Computed values

Ba2Fe4Cr2O11 (space group R-3c) was studied in r²SCAN+U, where its largest atomic magnetic moment equals 3.68 Bohr magnetons, its μ_0M_s equals 0.00 T and its FM stabilisation energy against the most favourable competing order equals -236 meV per magnetic atom.
Within r²SCAN+U, Mn₂CoF₆ (space group Immm, orthorhombic) is found to have a largest atomic magnetic moment of 4.39 Bohr magnetons, a μ_0M_s of 0.81 T and a FM stabilisation energy against the most favourable competing order of -13 meV per magnetic atom.
ReMnAc₂O₆ (space group Fm3̄m, cubic) was studied in r²SCAN+U, where its largest atomic magnetic moment equals 4.08 Bohr magnetons, its μ_0M_s equals 0.17 T and its FM stabilisation energy against the most favourable competing order equals -101 meV per magnetic atom.
Experiment gives MnF3 (monoclinic, C2/c) an ordered moment of 4 μB (for Mn, 4.2 K). MnF3 (space group R-3m) was studied in r²SCAN+U, where its largest atomic magnetic moment equals 3.11 Bohr magnetons, its μ_0M_s equals 0.00 T and its FM stabilisation energy against the most favourable competing order equals -14 meV per magnetic atom.
Within r²SCAN+rVV10, MnAgCl₃ (space group R32, rhombohedral) is found to have a largest atomic magnetic moment of 4.41 Bohr magnetons, a μ_0M_s of 0.00 T and a FM stabilisation energy against the most favourable competing order of -29 meV per magnetic atom.
Ni₃BaP (space group I4mm, tetragonal) was studied in r²SCAN+rVV10 (remark: the magnetic order is undecided), where its largest atomic magnetic moment equals 0.22 Bohr magnetons, its μ_0M_s equals 0.07 T, its abs(P(E_F)) equals 11 % and its FM stabilisation energy against the most favourable competing order equals 2 meV per magnetic atom.
Within r²SCAN+U, Mn₃NaO₆ (space group P2₁/m, monoclinic) (remark: the magnetic order is undecided) is found to have a largest atomic magnetic moment of 3.36 Bohr magnetons, a μ_0M_s of 1.00 T and a FM stabilisation energy against the most favourable competing order of 0.0 meV per magnetic atom.
AgI₂O₆ (space group P2₁/c, monoclinic) was studied in r²SCAN+rVV10, where its largest atomic magnetic moment equals 0.45 Bohr magnetons, its μ_0M_s equals 0.00 T and its FM stabilisation energy against the most favourable competing order equals -34 meV per magnetic atom.
LiMnF4 (space group C2/c) was studied in r²SCAN+U+rVV10, where its largest atomic magnetic moment equals 3.24 Bohr magnetons, its μ_0M_s equals 0.00 T and its FM stabilisation energy against the most favourable competing order equals -8.8 meV per magnetic atom.
MgV₃B₂O₁₂C₂ (space group P1̄, triclinic) was studied in r²SCAN, where its largest atomic magnetic moment equals 1.98 Bohr magnetons, its μ_0M_s equals 0.44 T, its abs(P(E_F)) equals 100 % and its FM stabilisation energy against the most favourable competing order equals 2 meV per magnetic atom.
UPtAs (space group P63/mmc) was studied in r²SCAN, where its largest atomic magnetic moment equals 2.61 Bohr magnetons, its μ_0M_s equals 0.55 T, its abs(P(E_F)) equals 85 % and its FM stabilisation energy against the most favourable competing order equals 7.4 meV per magnetic atom.
Within r²SCAN+U, Hg2NiWO6 (space group R3) is found to have a largest atomic magnetic moment of 1.68 Bohr magnetons, a μ_0M_s of 0.08 T and a FM stabilisation energy against the most favourable competing order of 3 meV per magnetic atom.
SnCrTi (space group I4mm, tetragonal) was studied in r²SCAN, where its largest atomic magnetic moment equals 3.13 Bohr magnetons, its μ_0M_s equals 0.36 T and its abs(P(E_F)) equals 73 %.
Mn₃KAsS₂ (space group Immm, orthorhombic) was studied in r²SCAN, where its largest atomic magnetic moment equals 3.90 Bohr magnetons and its μ_0M_s equals 0.00 T.
FeCoCs₂S₄ (space group Imm2, orthorhombic) was studied in r²SCAN+rVV10, where its largest atomic magnetic moment equals 3.19 Bohr magnetons, its μ_0M_s equals 0.05 T, its abs(P(E_F)) equals 100 % and its FM stabilisation energy against the most favourable competing order equals -254.1 meV per magnetic atom.
Within r²SCAN+U, Li5Fe3Si2O10 (space group C2) is found to have a largest atomic magnetic moment of 3.91 Bohr magnetons, a μ_0M_s of 0.34 T and a FM stabilisation energy against the most favourable competing order of -45.9 meV per magnetic atom.
Within r²SCAN, V₂NaO₄ (space group C2/m, monoclinic) (remark: the magnetic order is undecided) is found to have a largest atomic magnetic moment of 1.14 Bohr magnetons, a μ_0M_s of 0.43 T, an abs(P(E_F)) of 100 % and a FM stabilisation energy against the most favourable competing order of 0.0 meV per magnetic atom.
Within r²SCAN, PdCuBa₂O₄ (space group P2₁/m, monoclinic) is found to have a largest atomic magnetic moment of 0.48 Bohr magnetons, a μ_0M_s of 0.00 T and a FM stabilisation energy against the most favourable competing order of -74.1 meV per magnetic atom.
Within r²SCAN, Cr2MoTe6 (space group P3m1) is found to have a largest atomic magnetic moment of 2.88 Bohr magnetons, a μ_0M_s of 0.00 T, an abs(P(E_F)) of 0.0 % and a FM stabilisation energy against the most favourable competing order of -15 meV per magnetic atom.
Within r²SCAN, C14 Be₂Cr is found to have a largest atomic magnetic moment of 2.65 Bohr magnetons, a μ_0M_s of 0.00 T and a FM stabilisation energy against the most favourable competing order of -369 meV per magnetic atom.
Within r²SCAN+U+rVV10, MnO₂H (space group P1, triclinic) (remark: the magnetic order is undecided) is found to have a largest atomic magnetic moment of 3.45 Bohr magnetons, a μ_0M_s of 1.26 T and a FM stabilisation energy against the most favourable competing order of 0.3 meV per magnetic atom.
SrMgMnN2 (space group P-3m1) was studied in r²SCAN, where its largest atomic magnetic moment equals 3.46 Bohr magnetons, its μ_0M_s equals 0.00 T and its FM stabilisation energy against the most favourable competing order equals -596 meV per magnetic atom.
GaMnLa (space group Amm2, orthorhombic) was studied in GGA-PBE, where its largest atomic magnetic moment equals 3.56 Bohr magnetons, its μ_0M_s equals 0.14 T, its abs(P(E_F)) equals 13 % and its FM stabilisation energy against the most favourable competing order equals -113 meV per magnetic atom.
Within r²SCAN+U, Ti₂FeO₆ (space group Fddd, orthorhombic) is found to have a largest atomic magnetic moment of 3.35 Bohr magnetons, a μ_0M_s of 0.00 T and a FM stabilisation energy against the most favourable competing order of -7.9 meV per magnetic atom.
Experiment gives CrNiAs (P-62m) an ordered moment of 1.25 μB (powder, for Cr, neutron diffraction) and a saturation moment per atom of 0.3713 μB (powder, 4.2 K, SQUID magnetometry). CrNiAs (space group P-62m) was studied in r²SCAN, where its largest atomic magnetic moment equals 3.19 Bohr magnetons, its μ_0M_s equals 0.91 T, its abs(P(E_F)) equals 17 % and its FM stabilisation energy against the most favourable competing order equals 78 meV per magnetic atom.
ZnMnTe2 (space group P4/nmm) was studied in r²SCAN+rVV10, where its largest atomic magnetic moment equals 4.16 Bohr magnetons, its μ_0M_s equals 0.00 T and its FM stabilisation energy against the most favourable competing order equals -392 meV per magnetic atom.
AlTaMn₂ (space group Fm3̄m, cubic) was studied in r²SCAN, where its largest atomic magnetic moment equals 2.95 Bohr magnetons, its μ_0M_s equals 0.92 T, its abs(P(E_F)) equals 9 % and its FM stabilisation energy against the most favourable competing order equals 70 meV per magnetic atom.
AgCoBr3 (space group R3c) was studied in r²SCAN+U+rVV10, where its largest atomic magnetic moment equals 2.64 Bohr magnetons, its μ_0M_s equals 0.00 T and its FM stabilisation energy against the most favourable competing order equals -46 meV per magnetic atom.
Within r²SCAN, PdCo₇ (space group P4/mmm, tetragonal) is found to have a largest atomic magnetic moment of 2.09 Bohr magnetons, a μ_0M_s of 1.76 T, an abs(P(E_F)) of 73 % and a FM stabilisation energy against the most favourable competing order of 10 meV per magnetic atom.
Pt₂MnLu₂ (space group P4/mbm, tetragonal) was studied in r²SCAN, where its largest atomic magnetic moment equals 4.21 Bohr magnetons, its μ_0M_s equals 0.00 T, its abs(P(E_F)) equals 0.0 % and its FM stabilisation energy against the most favourable competing order equals -101 meV per magnetic atom.
When CrSe (phase not stated) is measured, the ordered moment is 2.9 μB (for Cr, in the basal plane, only the component perpendicular to c; non-collinear umbrella structure, total moment is larger, neutron diffraction). CrSe (space group P4/nmm, tetragonal) was studied in GGA-PBEsol (remark: the magnetic order is undecided), where its largest atomic magnetic moment equals 0.36 Bohr magnetons, its μ_0M_s equals 0.11 T, its abs(P(E_F)) equals 71 % and its FM stabilisation energy against the most favourable competing order equals 0.0 meV per magnetic atom.
FeNi₂O₄ (space group Fd3̄m, cubic) was studied in r²SCAN, where its largest atomic magnetic moment equals 3.55 Bohr magnetons, its μ_0M_s equals 0.34 T and its abs(P(E_F)) equals 100 %.